Compound	Space group	Case	Theory	Bulk modulus [GPa]	measured
lead(II) tungstate (PbWO4)	I41/amd, tetragonal	-	PBEsol	70	PbWO4 (I41/a): bulk modulus = 67 GPa
C6H4ClBi3	P-1, triclinic	-	PET-MAD-S 1.6+D3(BJ) (machine-learned potential)	13	-
aluminum(II) oxide (AlO)	P41212, tetragonal	-	r2SCAN	107	-
ThRhAs	F-43m, cubic	-	r2SCAN	129	-
BaBiN3	Pm-3m, cubic	-	MACE-MPA-0 (machine-learned potential)	73	-
PtAg3	P63/mmc, hexagonal	starting from the P63/mmc structure	PET-OMAD-S (machine-learned potential)	126	-
Mn2Ru4SiGe	P4/mmm, tetragonal	-	SevenNet-0 (machine-learned potential)	247	-
ZnAu	P4/mmm, tetragonal	at the lattice parameters of TaAu	HSE06	75	ZnAu (Pm-3m): bulk modulus = 122 GPa (neutron scattering in a pressure cell)
LaPdAl5	P4/mmm	-	vdW-DF3-opt1	82	-
CdSbS2Cl	C2/m, monoclinic	-	MACE-MPA-0 (machine-learned potential)	24	-
VSi4	Im-3m, cubic	-	r2SCAN	131	-
CoNi3Cu4	R3m, rhombohedral	-	EAM (force field)	141	-